DFT results

Compound	Space group	Case	Method	Remark	Mean atomic volume [A^3/atom]	experiment
orthorhombic Hf1 Re1 V1	Imma	+1% uniaxial strain along [100]	PET-MAD-S 1.6 (machine-learned potential)	-	17	-
rhombohedral N4 Nb1 Ta1 Ti2	R3m	+1.6% biaxial strain in the (0001) plane	r2SCAN	-	10	-
orthorhombic Hf1 Nb1 O8 Ta2	Imm2	-0.8% biaxial strain in the (100) plane	PBE	-	12	-
cubic CsO4Cl	-	-0.5% uniaxial strain along [110]	r2SCAN	-	20	unstrained CsO4Cl (F-43m): volume 21.01 Å³/atom (diffraction)
Pd3Au5	P4mm	-	EAM (force field)	-	16	-
tetragonal Fe2 Ni3 Pt3	P-4m2	-1% biaxial strain in the (001) plane	EAM (force field)	-	12	-
fluorite-type Al2Cu	-	at 5 GPa	r2SCAN	-	15	Al2Cu (I4/mcm) at ambient pressure: volume 14.96 Å³/atom (diffraction)
Mo4S4SeTe3	Pm	-0.5% biaxial strain in the (001) plane	PET-OMat-S+D3(BJ) (machine-learned potential)	-	20	-
Ni3S2	R32	-	PBE	-	13	volume 13.50 Å³/atom (diffraction)
rhombohedral Cd2 S3 Te2 Zn3	R3m	-	CHGNet 0.3.0+D3(BJ) (machine-learned potential)	-	25	-
trigonal Ge6 Si1 Sn5	P31m	+2% biaxial strain in the (0001) plane	r2SCAN	-	28	-
trigonal Al2 As1 Ga1 P2	P3m1	-	PBE	-	22	-
monoclinic ordered Mg0.75Zn0.25O	C2/m	C2/m order with 42% unlike pairs	LDA	-	9	-
GaAl2BN4	Ama2	-	PET-OMat-S (machine-learned potential)	-	10	-
rhombohedral Nb6 Zn7	R-3m	-3% biaxial strain in the (0001) plane	SevenNet-0 (machine-learned potential)	-	16	-
monoclinic ordered Cd0.25Zn0.75O	C2/m	-	SevenNet-l3i5 (machine-learned potential)	-	11	-
MgSn2ZnO4	P4mm	-	r2SCAN+rVV10	-	14	-
CrVO4-type PVO4	Cmcm	spins ferromagnetic	PBEsol	-	11	PVO4 (Cmcm): volume 10.65 Å³/atom (diffraction)
tetragonal Hf1 O8 Si2 Ti1	I-4m2	+1.2% biaxial strain in the (001) plane	PET-OMat-S (machine-learned potential)	-	11	-
rhombohedral Cd1 N2 Zr1	R-3m	-	LAK	-	13	-
ZrNiSn half-Heusler	-	-2% biaxial strain in the (001) plane	LDA	-	18	unstrained ZrNiSn (F-43m): volume 19.04 Å³/atom (diffraction)
GeTi3O8	P-4m2	-	GFN1-xTB (tight binding)	doubtful: it relaxed to a cell whose proportions differ from the given one's by over 8%	10	-
trigonal ordered Ge0.625Si0.375	P3m1	-	PET-OMAD-S (machine-learned potential)	-	22	-
wurtzite AlP	-	-	revPBE+D3(BJ)	-	20	-